r²SCAN run on Co4FePtNi12 (P-1) finished: mean atomic volume = 11.0 Å3/atom
MACE-MPA-0 (machine-learned potential) run on Sb4SiSe8 (F-43m, #216) finished: mean atomic volume = 30.9 Å3/atom
GGA-PBEsol run on Be3Mn4Si3O12Se (P-43n, #218) (remark: not the ground state) finished: mean atomic volume = 12.5 Å3/atom
LDA run on PdSiS3 (C2/m) finished: mean atomic volume = 19.1 Å3/atom
GGA-PBEsol run on Cs2Sb (Pnma, #62) finished: mean atomic volume = 46.5 Å3/atom; vs measured: volume = 46.27 Å³/atom (diffraction)
HSE06+D3(BJ) run on La3ScI4Br4 (Cm, #8) finished: mean atomic volume = 33.6 Å3/atom
GGA-PBEsol run on Al2Ga3P2As3 (Cm) finished: mean atomic volume = 21.7 Å3/atom
r²SCAN run on MnFe2Co3 (Cmmm) finished: mean atomic volume = 11.6 Å3/atom
r²SCAN run on Fr2RbSb (P63/mmc, #194) finished: mean atomic volume = 55.6 Å3/atom
HSE run on ZnS (Cm) finished: mean atomic volume = 19.9 Å3/atom; vs measured: ZnS (4-layer polytype, P63mc): volume = 19.81 Å³/atom (diffraction)
r²SCAN run on MoNbAs3 (C2/m, #12) finished: mean atomic volume = 18.5 Å3/atom
MACE-MPA-0 (machine-learned potential) run on Rb2Cd2OSeS (P-1, #2) finished: mean atomic volume = 27.4 Å3/atom